{"compound": "wurtzite gallium phosphide", "space_group": "P63mc", "system": "under uniaxial strain of +0.5% in the [1-100] direction", "method": "DFT-PBEsol", "remark": "doubtful", "mean electronic dielectric constant ε_∞": 10.38, "n_∞ (orientational average)": 3.223, "measured": "unstrained GaP (F-43m): refractive index 3.31; unstrained GaP (zincblende, F-43m): electronic permittivity 9.04"}
{"compound": "ordered Mg0.25Zn0.75O", "space_group": "Pmm2", "system": "under 10 GPa", "method": "DFT-PBEsol", "remark": "doubtful", "mean electronic dielectric constant ε_∞": 4.314, "n_∞ (orientational average)": 2.077}
{"compound": "Li2TeO3 (lithium tellurite)", "space_group": "Cmm2", "method": "PBE+D3(BJ)", "mean electronic dielectric constant ε_∞": 3.782, "n_∞ (orientational average)": 1.945}
{"compound": "SnS2", "space_group": "Fd-3m", "system": "+1% biaxial strain in the (001) plane, other dimensions held", "method": "DFT-PBE", "remark": "doubtful", "mean electronic dielectric constant ε_∞": 6.963, "measured": "unstrained SnS2 (P-3m1): electronic permittivity 7.6 (in the basal plane)"}
{"compound": "AgInI2", "space_group": "I4/mcm", "system": "(110) plane strained biaxially by +2%", "method": "DFT-PBEsol", "remark": "doubtful", "mean electronic dielectric constant ε_∞": 8.050, "n_∞ (orientational average)": 2.837}
{"compound": "orthorhombic silver aluminate", "system": "(010) plane strained biaxially by -1.2%", "method": "DFT-PBEsol", "remark": "doubtful", "mean electronic dielectric constant ε_∞": 4.470, "n_∞ (orientational average)": 2.114}
{"compound": "KSr2AsI2", "space_group": "P-6m2", "system": "in the unit cell of RbSr2AsI2", "method": "DFT-PBEsol", "remark": "doubtful", "mean electronic dielectric constant ε_∞": 5.206, "n_∞ (orientational average)": 2.282}
{"compound": "ordered Sc0.75In0.25N", "space_group": "Pm-3m", "system": "(001) in-plane biaxial strain of -2.4%, no out-of-plane cell relaxation", "method": "DFT-PBE", "remark": "doubtful", "mean electronic dielectric constant ε_∞": 11.97, "n_∞ (orientational average)": 3.459}
{"compound": "ordered In0.5Al0.5N", "space_group": "P3m1", "system": "under uniaxial strain of +0.75% in the [0001] direction", "method": "DFT-PBEsol", "remark": "doubtful", "mean electronic dielectric constant ε_∞": 6.519}
{"compound": "vacancy-ordered double perovskite rubidium hexachlorostannate", "space_group": "Fm-3m", "system": "uniaxially strained by +3% along [110], zero transverse strain", "method": "DFT-PBEsol", "mean electronic dielectric constant ε_∞": 2.890, "n_∞ (orientational average)": 1.700, "measured": "unstrained Rb2SnCl6 (Fm-3m): refractive index 1.665 (powder, at 589 nm, grain immersion in white light)"}
{"compound": "CdS (cadmium sulfide)", "space_group": "P63mc", "method": "DFT-PBE", "remark": "doubtful", "mean electronic dielectric constant ε_∞": 6.278, "n_∞ (orientational average)": 2.506, "measured": "CdS (phase not stated): refractive index 2.5 (average index, visible); CdS (wurtzite, P63mc): electronic permittivity 5.2 (averaged)"}
{"compound": "Li2CdZnP2", "space_group": "R3m", "system": "+2% biaxial strain in the (0001) plane", "method": "DFT-PBEsol", "remark": "doubtful", "mean electronic dielectric constant ε_∞": 10.91, "n_∞ (orientational average)": 3.303}
{"compound": "wurtzite aluminum phosphide", "space_group": "P63mc", "system": "under uniaxial strain of +3% in the [1-100] direction", "method": "PBE+D4", "mean electronic dielectric constant ε_∞": 8.249, "measured": "unstrained AlP (F-43m): electronic permittivity 7.54"}
{"compound": "InScN2", "space_group": "P3m1", "system": "at 9 GPa", "method": "DFT-PBEsol", "remark": "doubtful", "mean electronic dielectric constant ε_∞": 7.724}
{"compound": "ordered InSe0.5S0.5", "space_group": "Pm", "system": "under uniaxial strain of -2% in the [100] direction", "method": "PBE+D3(BJ)", "remark": "doubtful", "mean electronic dielectric constant ε_∞": 7.745, "n_∞ (orientational average)": 2.783}
{"compound": "Sc2InAlN4", "space_group": "P4/mmm", "method": "DFT-PBEsol", "remark": "doubtful", "mean electronic dielectric constant ε_∞": 10.43}
{"compound": "MgO (magnesium oxide)", "space_group": "Fm-3m", "method": "PBE+D3(BJ)", "mean electronic dielectric constant ε_∞": 3.152, "n_∞ (orientational average)": 1.776, "extraordinary minus ordinary refractive index": 0.000, "measured": "electronic permittivity 2.945, refractive index 1.74 (at 589 nm)"}
{"compound": "Al4PAs2Sb", "space_group": "Cm", "method": "DFT-PBE", "remark": "doubtful", "mean electronic dielectric constant ε_∞": 9.909, "n_∞ (orientational average)": 3.148}
{"compound": "ordered Sn0.5Ge0.5O2", "space_group": "P-421m", "method": "DFT-PBEsol", "remark": "doubtful", "mean electronic dielectric constant ε_∞": 4.622, "n_∞ (orientational average)": 2.150}
{"compound": "Al2PAs", "space_group": "P3m1", "system": "+1.5% biaxial strain in the (0001) plane", "method": "PBEsol+D4", "mean electronic dielectric constant ε_∞": 8.993, "n_∞ (orientational average)": 2.999, "extraordinary minus ordinary refractive index": -0.030}
{"compound": "BN", "space_group": "F-43m", "system": "-1.6% biaxial strain in the (001) plane", "method": "revPBE+D3(BJ)", "mean electronic dielectric constant ε_∞": 4.600, "measured": "unstrained BN (zincblende, F-43m): electronic permittivity 4.5"}
{"compound": "Ta2O5 (tantalum pentoxide)", "space_group": "Pmmn", "system": "under 6 GPa", "method": "DFT-PBE", "mean electronic dielectric constant ε_∞": 5.377, "n_∞ (orientational average)": 2.319, "measured": "Ta2O5 (phase not stated) at ambient pressure: electronic permittivity 4.8, refractive index 2.28 (at 400 nm)"}
{"compound": "SrS", "space_group": "Fm-3m", "system": "on the lattice of SrSe", "method": "PBE+D3", "mean electronic dielectric constant ε_∞": 4.493, "n_∞ (orientational average)": 2.120, "extraordinary minus ordinary refractive index": 0.000, "measured": "unstrained SrS (Fm-3m): refractive index 2.11 (at 590 nm); unstrained SrS (rock-salt, Fm-3m): electronic permittivity 4.36"}
{"compound": "WMoS2Se2", "space_group": "P-6m2", "method": "PBEsol+D3(BJ)-ATM", "remark": "doubtful", "mean electronic dielectric constant ε_∞": 13.71}
{"compound": "ordered Mg0.6Zn0.4O", "space_group": "R-3m", "method": "AM05", "mean electronic dielectric constant ε_∞": 3.873}
{"compound": "CdHgBr2I2", "space_group": "P-4m2", "system": "(001) plane strained biaxially by +1.5%", "method": "PBE+D3(BJ)", "remark": "doubtful", "mean electronic dielectric constant ε_∞": 5.075}
{"compound": "Cu2InAlO4", "space_group": "P-3m1", "method": "DFT-PBE", "remark": "doubtful", "mean electronic dielectric constant ε_∞": 5.425}
{"compound": "PbHfN2", "space_group": "P3m1", "method": "PBE+D3(BJ)", "remark": "doubtful", "mean electronic dielectric constant ε_∞": 7.296, "n_∞ (orientational average)": 2.701}
{"compound": "cubic perovskite sodium magnesium fluoride", "method": "DFT-PBEsol", "mean electronic dielectric constant ε_∞": 1.961, "n_∞ (orientational average)": 1.400, "extraordinary minus ordinary refractive index": 0.000, "measured": "NaMgF3 (neighborite, Pnma): refractive index 1.364 (at 589 nm, mean, nearly isotropic), size of the birefringence 0.003 (at 589 nm)"}
{"compound": "ordered Mg0.75Zn0.25O", "space_group": "Cmmm", "system": "(001) plane strained biaxially by +2.4%", "method": "DFT-r2SCAN", "mean electronic dielectric constant ε_∞": 3.401}
{"compound": "ZnSnO3 (zinc metastannate)", "space_group": "R32", "system": "under 2.5 GPa", "method": "DFT-PBEsol", "remark": "doubtful", "mean electronic dielectric constant ε_∞": 4.807, "n_∞ (orientational average)": 2.192}
{"compound": "beta-silicon nitride", "system": "(0001) plane strained biaxially by +1.2%", "method": "DFT-r2SCAN", "mean electronic dielectric constant ε_∞": 4.044, "measured": "unstrained Si3N4 (P63/m): electronic permittivity 4"}